DFT results

compound  symmetry  case  functional  remark  result  experiment
ZnSnP2  P-4m2  -  DFT (r2SCAN)  signs depend on the cell's orientation  electronic contribution to the electro-optic coefficient r51 3.24 pm/V; electronic contribution to the electro-optic coefficient r13 3.29 pm/V  -
TiSn2O6  P4_2/mnm, no. 136  300 K  DFT (r2SCAN)  -  median free path of the heat carriers 63 nm; median group velocity of heat-carrying phonons 3.8 km/s; median phonon scattering time for heat-carrying modes 15 ps  -
AgIn3As2Se2  P-4m2, no. 115  -  r²SCAN+rVV10  -  per-axis rms displacement of Ag atoms from equilibrium at 298 K 0.213 Å; per-axis rms displacement of In atoms from equilibrium at 298 K 0.119 Å; per-axis rms displacement of As atoms from equilibrium at 298 K 0.109 Å; per-axis rms displacement of Se atoms from equilibrium at 298 K 0.139 Å  -
α-AgVO3  C2/c  -  DFT (r2SCAN)  -  centroid of the Ag-projected phonon DOS 81 cm-1; centroid of the V-projected phonon DOS 391 cm-1; centroid of the O-projected phonon DOS 407 cm-1  -
Hf3ZrS8  R-3m, no. 166  -  r²SCAN and r²SCAN+rVV10  -  total (electronic + ionic) dielectric constant 26.6  -
Sm2O2Se  P-3m1, no. 164  -  DFT (r2SCAN)  -  volume 18.6 Å^3/atom  volume = 18.36 Å³/atom (diffraction)
MgZnGeO4  P4_122, no. 91  -  DFT (r2SCAN)  -  per-axis rms displacement of Mg atoms from equilibrium at 298 K 0.068 Å; per-axis rms displacement of Zn atoms from equilibrium at 298 K 0.073 Å; per-axis rms displacement of Ge atoms from equilibrium at 298 K 0.055 Å; per-axis rms displacement of O atoms from equilibrium at 298 K 0.069 Å  -
V5Se4  C2/m, no. 12  -  DFT (r2SCAN)  -  avg. on-site spring constant k of V 146 N/m; avg. on-site spring constant k of Se 131 N/m  -